With LDA, we obtain for ordered In$_{0.25}$Ga$_{0.5}$Al$_{0.25}$P (Pm) (-1% uniaxial strain along [001]) (remark: doubtful) a CBM effective mass of 0.16 m0. Calculations on B$_{8}$N$_{6}$PAs (Pmm2) with PET-MAD-S 1.6+D3(BJ) (machine-learned potential) yield a lowest optical phonon frequency at Γ (imaginary shown as negative) of -248.3 cm^-1. Calculations on ordered FeCuIn$_{0.5}$Al$_{0.5}$ (P-6m2) (on the lattice of Pt2Cu2InAl) with PBE yield a DOS(E$_{F}$) of 0.927 states/eV per atom, a spin polarization near the Fermi level of -69.12 % and a largest local magnetic moment (spin contribution) of 2.592 μ_B. Calculations on InGaAlSb$_{3}$ (P3m1) with PBEsol yield an atomic volume of 30.8 Å³/atom. Calculations on BaSrZr2O6 (Pmm2) (-0.5% uniaxial strain along [010]) with rigid-ion Morse (force field) (remark: doubtful) yield a strain energy of 0.421 meV atom⁻¹ and an applied uniaxial stress (σ > 0 for tension) of -1.867 GPa. Calculations on a 2D form of NaGaSSe with r2SCAN yield an average DOS within approximately ±0.2 eV of the Fermi level of 1.355 states/eV per atom. Calculations on In3B5N8 (P3m1) with r2SCAN+SOC yield an average DOS within approximately ±0.4 eV of the Fermi level of 0.248 states/eV per atom. Calculations on ordered AlAs$_{0.75}$Sb$_{0.25}$ (Cm) with r2SCAN yield an a of 13.47 Å, a lattice constant b of 8.185 Å, a c lattice constant of 9.776 Å, a mass per unit volume of 3.861 g/cm^3, a ⟨d$_{NN}$⟩ of 2.485 Å and a conventional unit-cell parameter β of 133.5 deg. Calculations on CsKMnF$_{4}$ (P4/mmm) with r2SCAN yield a largest local magnetic moment (spin contribution) of 4.600 μ_B. With LDA, we obtain for a 2D form of CrS$_{2}$ a theoretical band gap E$_{g}$ of 0.96 eV. With GFN1-xTB (tight binding), we obtain for InGa4N5 (R3m) (+3% biaxial strain in the (0001) plane) an atomic volume of 14.2 Å³/atom. When In3PAs2 (alloy, F-43m) is measured, the band gap is 0.7 eV (0 K, transmission edge and photoluminescence). With HSE06, we obtain for In3PAs2 (Pmm2) a theoretical direct gap E$_{g}$,dir of 0.663 eV. Calculations on IrCuAl$_{6}$ (P-6m2) (at 5 GPa) with PBE yield an average DOS within approximately ±0.2 eV of the Fermi level of 0.322 states/eV per atom. Calculations on GaAlBN$_{3}$ (Cm) (at 16 GPa) with LDA yield an atomic volume of 8.5 Å³/atom. Calculations on Os$_{4}$CdB$_{4}$Pb (Cmmm) with r2SCAN yield an average DOS within approximately ±0.2 eV of the Fermi level of 0.496 states/eV per atom. Calculations on PdTiSi2 (Pmn21) with MACE-MPA-0 (machine-learned potential) yield a G$_{VRH}$ of 42.88 GPa, a Hill-averaged Young's modulus of 114.8 GPa, an isotropic Poisson ratio (VRH) of 0.338, a polycrystalline longitudinal sound velocity of 5.563 km s⁻¹, a S-wave velocity of the polycrystalline material of 2.751 km s⁻¹ and a Debye temperature derived from elastic moduli of 369.4 K. Calculations on Ti$_{3}$V$_{2}$CN$_{4}$ (R-3m) with r2SCAN+rVV10 (remark: doubtful: it includes the strain energy of another functional's geometry) yield a formation energy from the elements of -1.57 eV per atom. Experiment gives CdTe (F-43m) a band gap of 1.44 eV (298 K). With HSE06, we obtain for cinnabar CdTe (remark: doubtful: the step to a band edge, which was taken from another method's bands, may not hold here) a theoretical direct gap E$_{g}$,dir of 1.012 eV. With PBE+D3(BJ), we obtain for ordered InTe$_{0.5}$Se$_{0.25}$S$_{0.25}$ (P3m1) (+1.5% biaxial strain in the (0001) plane) (remark: doubtful: the gap is so narrow that the bands may be crossed or inverted) a theoretical direct gap E$_{g}$,dir of 0.137 eV. Experimentally, unstrained GeS (orthorhombic, Pnma) has a band gap of 1.8 eV. With WC, we obtain for GeS (Fm-3m) (on the lattice of GeSe) a theoretical band gap E$_{g}$ of 0.19 eV. With Stillinger-Weber (force field), we obtain for ordered ZnSe$_{0.5}$Te$_{0.5}$ (P3m1) (+3% biaxial strain in the (0001) plane, other dimensions held) a strain energy of 23.77 meV atom⁻¹ and a ⟨σ$_{∥}$⟩ (tension positive) of 4.468 GPa. Calculations on a sheet of VS2 (on the lattice of VSe2) with PBEsol (remark: doubtful) yield a magnetic moment per atom of 0.20 μB per atom. Calculations on Mo4SSe6Te (Pm) (+3% uniaxial strain along [010]) with GFN1-xTB (tight binding) (remark: doubtful: it relaxed to a cell whose proportions differ from the given one's by over 8%) yield a strain energy of 6.224 meV atom⁻¹ and an applied uniaxial stress (σ > 0 for tension) of 3.229 GPa. In the lab, unstrained InGaO3 (P63/mmc) shows a volume of 11.42 Å³/atom (diffraction). With SevenNet-l3i5+D3(BJ) (machine-learned potential), we obtain for InGaO3 (R-3) (-1% biaxial strain in the (0001) plane) an atomic volume of 11.3 Å³/atom. Calculations on Mo4Se3Te5 (Pm) with PBE+D3(BJ) yield an atomic volume of 22.5 Å³/atom. With PBE, we obtain for ordered Ge$_{1.5}$Si$_{1.5}$N$_{4}$ (C2) (-1.2% biaxial strain in the (010) plane) a CBM effective mass of 0.36 m0. Calculations on MnZrO$_{3}$ (R3c) (-3% biaxial strain in the (0001) plane) with PBE yield an a of 5.243 Å, a c lattice constant of 15.06 Å, a mass per unit volume of 5.398 g/cm^3, a ⟨d$_{NN}$⟩ of 2.049 Å, a d$_{min}$(Zr–first shell) of 2.047 Å and a d$_{max}$ from Zr to its first coordination shell of 2.188 Å. Calculations on AlBN$_{2}$ (P-3m1) (at 4.5 GPa) with HSE06@PBE yield a theoretical band gap E$_{g}$ of 2.89 eV. With PBE, we obtain for AuVC$_{2}$O$_{6}$ (R-3) an atomic volume of 11.3 Å³/atom. Calculations on HfZrC2 (P4/mmm) (-1.5% uniaxial strain along [100]) with LDA yield an average DOS within approximately ±0.2 eV of the Fermi level of 0.141 states/eV per atom, a strain energy of 3.907 meV atom⁻¹ and an applied uniaxial stress (σ > 0 for tension) of -6.761 GPa. Calculations on Pb$_{2}$SnTiO$_{6}$ (P4/mmm) with PBE0 yield a theoretical direct gap E$_{g}$,dir of 4.142 eV. Calculations on MnCoAl$_{2}$ (P4/mmm) with LDA yield a magnetic moment per atom of 0.53 μB per atom.